First-principles data

| compound | space group | functional | theoretical bandgap [eV] | lab value |
|---|---|---|---|---|
| CaNiRhSi2 | I-4m2 | r2SCAN | 0.00 | - |
| rhombohedral C₁₂H₁₈ | R3̄ | HSE06 | 4.94 | - |
| AuIrSe2 | R-3m | HSE06 | 1.53 | - |
| PbMgBr4 | P2/m | HSE06 | 3.75 | - |
| tetragonal GaNi₂Zr₂ | P4/mbm | r2SCAN | 0.00 | - |
| tetragonal AlBaMg₂Pt | P4/mmm | r2SCAN | 0.00 | - |
| monoclinic RuSe₂ | C2/m | HSE06 | 0.31 | RuSe2 (Pa-3): optical gap = 1.0 eV (300 K, direct) |
| monoclinic Ba₂CaSe₄Sn | P2/m | HSE06 | 2.13 | - |
| monoclinic Ge₂O₆Zr | C2/c | GW (G₀W₀@r2SCAN) | 7.08 | - |
| hexagonal Se₂Ta | P6̄m2 | HSE06 | 0.00 | Se2Ta (P63/mmc): band gap = 0 eV (a metal, no gap) |
| orthorhombic CrNpO₈Tl₂ | Cmmm | r2SCAN | 0.55 | - |
| monoclinic Mn₂RuSe₄ | C2/m | HSE06 | 0.00 | - |
| cubic Br₆Fr₂Re | Fm3̄m | HSE06 | 2.76 | - |
| tetragonal CrO₆Sr₂Ta | I4/m | HSE06 | 3.94 | - |
| rhombohedral Al₈InLa₃ | R3m | r2SCAN | 0.00 | - |
| CsTlTiF6 | P312 | HSE06 | 5.29 | - |